DFT results

Ba2ZnN2 (space group I4/mmm), (110) surface by r2SCAN → surface energy 0.42 J m⁻²
(1 0 1) orthorhombic In4Pt2Zr5 surface (space group Pnnm) by r2SCAN → surface energy 1.65 J m⁻²
tetragonal Cr15BiLaSr15O64 (space group P-4), compare: mixture by RPBE → volume calculated with the RPBE functional 15.27 Å³ per atom, formation energy computed using the RPBE functional -2.234 eV per atom
hexagonal ZnLu2Se4 (space group P63mc) by r2SCAN → density ρ 6.73 g/cm³, decomposition energy ΔE_d (compound minus competing phases) 28 meV/atom, cohesive energy 4.60 eV per atom
tetragonal ordered Sr0.5Ca0.5O2 (space group I41/amd) by r2SCAN+rVV10 → volume per atom 12.8 Å³ per atom
Sc3ZrO6 (space group P21/m) by r2SCAN → density ρ 4.83 g/cm³, decomposition energy ΔE_d (compound minus competing phases) 70 meV/atom, cohesive energy 7.16 eV per atom, density of states at the Fermi energy 0.06 per eV per atom
orthorhombic CoBa2SbO6 (space group Amm2) by r2SCAN+U → shear modulus 62 GPa, E-modulus 159 GPa
orthorhombic Pt5Y3Se (space group Pmmn) by r2SCAN → density ρ 12.39 g/cm³, decomposition energy ΔE_d (compound minus competing phases) 149 meV/atom, cohesive energy 6.04 eV per atom, density of states at the Fermi energy 0.32 per eV per atom
(10-10) rhombohedral Al7Au3Ca surface (space group R-3c) by r2SCAN → surface energy 1.23 J m⁻²
kagome metal Bi5Ti3Cs by r2SCAN+rVV10 → area-weighted mean surface energy from the Wulff construction 0.50 J m⁻², fractional area of the dominant set of symmetry-equivalent faces on the Wulff polyhedron 49 %, flatness of the Wulff construction 2.52, elongation of the Wulff shape 1, sphericity of the equilibrium crystal shape 0.81, formation energy at a particle size of 5 nm -0.252 eV per atom
cubic ZnMg3N (space group Pm-3m) by r2SCAN+rVV10 → shear modulus 57 GPa, E-modulus 137 GPa
monoclinic ThCu2Sr2S5 (space group C2/m) by DD-r2SCANH with spin-orbit coupling → calculated E_g 2.08 eV
KNb5O8 (space group P4/m) by r2SCAN → shear modulus 91 GPa, E-modulus 235 GPa
tetragonal InN (space group P42/mnm) by r2SCAN → volume per atom 16.3 Å³ per atom [measured: InN (P63mc): volume = 15.39 Å³/atom (diffraction)]
C15 Ir2Th by r2SCAN → density ρ 18.11 g/cm³, decomposition energy ΔE_d (compound minus competing phases) 7 meV/atom, cohesive energy 7.59 eV per atom, density of states at the Fermi energy 1.04 per eV per atom
(0001) trigonal Rh4Al2O9 surface (space group P-3c1) by r2SCAN → surface energy 1.60 J m⁻²